DFT results

r²SCAN gives CsNaPdH2 (Cmcm) an atomic volume of 20.9 A^3/atom. GGA-PBE gives RhSbTe (P213) an atomic volume of 22.7 A^3/atom. r²SCAN gives BaMnAsH (P4/nmm) an atomic volume of 21.8 A^3/atom. HSE gives La2MoO6 (C2) an atomic volume of 15.8 A^3/atom. As measured, La2MoO6 (I-42m) has a volume of 14.85 Å³/atom (diffraction). r²SCAN predicts that WN (Pm-3m) (no spin) has an atomic volume of 11.5 A^3/atom. Experiment gives WN (P-6m2) a volume of 10.23 Å³/atom (diffraction). r²SCAN predicts that Ca2Pd2Ge (Fdd2) has an atomic volume of 21.4 A^3/atom. r²SCAN predicts that SrEuAs2 (P63/mmc) has an atomic volume of 29.9 A^3/atom. r²SCAN predicts that CsTaCl6 (P42/mcm) has an atomic volume of 35.2 A^3/atom. r²SCAN gives Pt2RhSe6 (P-31m) an atomic volume of 20.8 A^3/atom. r²SCAN gives PtBS3 (P-31m) an atomic volume of 18.1 A^3/atom. r²SCAN gives CsInSn2Te6 (P1) an atomic volume of 41.3 A^3/atom. r²SCAN+U+rVV10 gives CdMnWI7 (C2/m) an atomic volume of 36.6 A^3/atom. GGA-PBE predicts that Rb2CuF4 (Cmce) has an atomic volume of 18.4 A^3/atom. r²SCAN predicts that AgHgF3 (R3c) has an atomic volume of 14.6 A^3/atom. r²SCAN+rVV10 predicts that BaCuSeF (P4/nmm) has an atomic volume of 20.1 A^3/atom. GGA-PBE gives CsBi2 (P63/mmc) an atomic volume of 40.3 A^3/atom.